At the RPBE level, Co(0001) with 1/4 ML of substitutional Sb in the topmost layer (remark: the added element's arrangement is assumed) shows a work function of 4.28 eV.
According to r²SCAN+rVV10//rev-vdW-DF2, the (112) surface plane of WSi2 (I4/mmm, No. 139) (outer planes as cut: Si/Si/W/Si at depths of 0.0/0.7/1.3/2.0 Å, axes: 3.2 × 3.2 × 7.9 Å) (remark: not checked against measurements) has a work function of 4.65 eV. As measured, WSi2 (I4/mmm) has a work function of 4.62 eV.
According to rev-vdW-DF2, the (101) surface plane of MoSi2 (I4/mmm, No. 139) (outer planes as cut: Mo/Si/Si/Mo at depths of 0.0/1.0/2.0/3.0 Å, axes: 3.2 × 3.2 × 7.9 Å) (remark: not checked against measurements) has a work function of 3.90 eV. Measurements on MoSi2 (I4/mmm) find a work function of 4.5 eV.
According to r²SCAN+rVV10//rev-vdW-DF2, the (11-22) surface plane of VSi2 (P6_222, No. 180) (outer planes as cut: VSi2/VSi2/VSi/Si at depths of 0.0/0.3/1.5/1.6 Å) (remark: not checked against measurements) has a work function of 4.52 eV. In the lab, VSi2 (P6222) shows a work function of 3.2 eV (298 K).
At the RPBE on rescaled PBEsol geometries level, the crystal surface cut parallel to the (5 -1 1) plane of TiN (Fm-3m, No. 225) (unreconstructed, vicinal to (100), second lowest-energy edge termination in PBEsol at midway chemical potentials, whose least coordinated atom is Ti with 3 neighbours, with 0.5 fewer N atoms per period than the crystal and its terraces would have) (remark: not checked against measurements) shows a work function of 3.12 eV.
At the RPBE on rescaled PBEsol geometries level, the crystal surface cut parallel to the (2 -1 1) plane of AlNi (Pm-3m, No. 221) (unreconstructed, vicinal to Al-ended (100), second lowest-energy edge termination in PBEsol at midway chemical potentials, whose least coordinated atom is Ni with 8 neighbours, with 1 fewer Al atom per period than the crystal and its terraces would have) (remark: not checked against measurements) shows a work function of 4.30 eV.
At the r²SCAN+rVV10//rev-vdW-DF2 level, the (201) surface plane of CoSi (P2_13, No. 198) (outer planes as cut: Si/Si/Si/Co at depths of 0.0/0.4/0.6/0.8 Å) (remark: not checked against measurements) shows a work function of 4.80 eV. In experiments on CoSi (P213), the work function is 4.87 eV (polycrystal).
According to rev-vdW-DF2, the (10-11) surface plane of Ti5Si3 (P6_3/mcm, No. 193) (outer planes as cut: TiSi/Ti/Si/Ti2 at depths of 0.0/0.3/0.4/1.0 Å) (remark: not checked against measurements) has a work function of 4.17 eV. As measured, Ti5Si3 (P63/mcm) has a work function of 3.71 eV.
At the optB88-vdW//rev-vdW-DF2 level, the (110) surface plane of Al2Pt (Fm-3m, No. 225) (remark: not checked against measurements) shows a work function of 4.70 eV.
At the optB88-vdW//rev-vdW-DF2 level, the (113) surface of TiSi2 (Fddd) (outer planes as cut: Si/Si/Si/Si at depths of 0.0/0.6/0.8/1.4 Å, axes: 4.8 × 8.3 × 8.5 Å) (remark: not checked against measurements) shows a work function of 4.97 eV. Experiment gives TiSi2 (Fddd) a work function of 3.95 eV.
According to r²SCAN+rVV10 on rescaled PBEsol geometries, the (132) surface plane of Al (Fm-3m, No. 225) (unreconstructed, vicinal to (111)) (remark: not checked against measurements) has a work function of 4.26 eV. When Al (Fm-3m) is measured, the work function is 4.28 eV (clean metal electrode).
According to RPBE//rev-vdW-DF2, the (101) surface of NiSi (Pnma) (outer planes as cut: Si/Si/Si/Ni at depths of 0.0/0.7/1.4/1.5 Å, axes: 5.2 × 3.4 × 5.6 Å) (remark: not checked against measurements) has a work function of 4.84 eV. Experiment gives NiSi (Pnma) a work function of 4.82 eV.
According to LDA on rescaled PBEsol geometries, the (750) surface plane of Mo (Im-3m, No. 229) (unreconstructed, vicinal to (110)) (remark: not checked against measurements) has a work function of 4.63 eV. Experiment gives Mo (bcc, Im-3m) a work function of 4.3 eV (polycrystal).
According to RPBE//rev-vdW-DF2, the (101) surface plane of Ni2Si (Pnma, No. 62) (outer planes as cut: Ni/Ni/Ni/Si at depths of 0.0/0.1/0.4/0.7 Å, axes: 5.0 × 3.7 × 7.0 Å) (remark: not checked against measurements) has a work function of 4.30 eV. When Ni2Si (Pnma) is measured, the work function is 4.94 eV.
At the r²SCAN+rVV10 level, Rh(111) with Bi in a quarter of its top layer (remark: the slab's magnetism may be an artefact; the added element's arrangement is assumed) shows a work function of 4.33 eV.
At the RPBE//rev-vdW-DF2 level, the (210) surface plane of Mo3Si (Pm-3n, No. 223) (outer planes as cut: Si/Mo/Mo4Si/Mo at depths of 0.0/0.5/1.1/1.6 Å) (remark: not checked against measurements) shows a work function of 4.32 eV.
At the RPBE//rev-vdW-DF2 level, the (011) surface of HfSi (Pnma) (outer planes as cut: Si2/Si2/Hf2/Hf2 at depths of 0.0/0.7/1.5/2.2 Å, axes: 6.9 × 3.8 × 5.2 Å) (remark: not checked against measurements) shows a work function of 4.94 eV.
According to DFT (PBEsol), the (111) surface plane of NiSi2 (fluorite structure, unreconstructed, terrace ending in a whole Si-Ni-Si layer) (remark: not checked against measurements) has a work function of 4.57 eV.
According to r²SCAN+rVV10, Cu(111) with Mg in a quarter of its top layer (remark: the added element's arrangement is assumed) has a work function of 3.97 eV.
At the r²SCAN+rVV10//rev-vdW-DF2 level, the (101) surface plane of Rh2Si (Pnma, No. 62) (outer planes as cut: Si/Si/Rh/Rh at depths of 0.0/1.0/1.3/1.5 Å, axes: 5.5 × 3.9 × 7.4 Å) (remark: not checked against measurements) shows a work function of 4.83 eV.
At the r²SCAN+rVV10 level, W(100) (remark: the program warned about an electronic state; the slab's magnetism may be an artefact) shows a work function of 4.43 eV.
At the r²SCAN+rVV10//rev-vdW-DF2 level, the (210) surface plane of AlMo3 (Pm-3n, No. 223) (outer planes as cut: Mo/AlMo4/Mo/Al at depths of 0.0/0.6/1.1/1.7 Å) (remark: not checked against measurements) shows a work function of 4.51 eV.
According to rev-vdW-DF2, the (001) surface of Al3Ti (I4/mmm) (outer planes as cut: AlTi/Al2/AlTi/Al2 at depths of 0.0/2.2/4.3/6.5 Å, axes: 3.8 × 3.8 × 8.6 Å) (remark: not checked against measurements) has a work function of 4.45 eV.
According to r²SCAN+rVV10, Ta(110) with 1/4 ML of substitutional Zr in the topmost layer (remark: the slab's magnetism may be an artefact; the added element's arrangement is assumed) has a work function of 4.65 eV.
At the rev-vdW-DF2 level, the (010) surface plane of ZrSi2 (Cmcm, No. 63) (outer planes as cut: Zr/Si2/Zr/Si at depths of 0.0/2.1/4.3/5.0 Å, axes: 3.7 × 14.8 × 3.7 Å) (remark: not checked against measurements) shows a work function of 3.81 eV. Experimentally, ZrSi2 (Cmcm) has a work function of 3.8 eV (298 K).
At the DFT (PBEsol) level, the (6 -1 1) surface of RuAl (Pm-3m) (unreconstructed, vicinal to Al-ended (100), lowest-energy edge termination in PBEsol at midway chemical potentials, whose least coordinated atom is Al with 6 neighbours, stoichiometric) (remark: not checked against measurements) shows a work function of 3.72 eV.
According to RPBE//rev-vdW-DF2, the (111) surface plane of TiSi (Pnma, No. 62) (outer planes as cut: Si/Ti/Ti/Si at depths of 0.0/0.3/0.5/0.8 Å, axes: 6.5 × 3.6 × 5.0 Å) (remark: not checked against measurements) has a work function of 3.94 eV.
At the DFT (PBEsol) level, Ru(0001) with a 1 ML pseudomorphic Re cap (remark: the added element's arrangement is assumed) shows a work function of 5.44 eV.
At the RPBE//rev-vdW-DF2 level, the (112) surface plane of Al3Zr (I4/mmm, No. 139) (outer planes as cut: Al2/AlZr/Al2/AlZr at depths of 0.0/0.7/1.3/2.0 Å, axes: 4.0 × 4.0 × 17.3 Å) (remark: not checked against measurements) shows a work function of 4.11 eV. In the lab, Al3Zr (phase not stated) shows a work function of 3.31 eV (1400 K, approximate).
According to r2SCAN meta-GGA, the (11-20) surface plane of WC (P-6m2, No. 187) (WC-type structure, 16.0 Å slab, relaxed in the 1×1 cell, cut between atomic planes 1.46 Å apart, with W and C outermost on both sides) (remark: r2SCAN probably overstates the clean faces' magnetism) has a work function of 4.80 eV. In experiments on WC (P-6m2), the work function is 3.6 eV (Richardson constant 2.7 A/cm2K2).
At the optB88-vdW//rev-vdW-DF2 level, the (021) surface plane of ScSi (Cmcm, No. 63) (outer planes as cut: Sc/Si/Si/Sc at depths of 0.0/1.1/1.6/2.8 Å, axes: 4.0 × 9.9 × 3.7 Å) (remark: not checked against measurements) shows a work function of 2.74 eV.
At the optB88-vdW//rev-vdW-DF2 level, the (001) surface plane of IrSi (Pnma, No. 62) (outer planes as cut: Ir/Ir/Si/Si at depths of 0.0/0.6/1.4/2.3 Å, axes: 5.6 × 3.3 × 6.3 Å) (remark: not checked against measurements) shows a work function of 5.10 eV. When IrSi (Pnma) is measured, the work function is 5.08 eV (photoemission in UHV).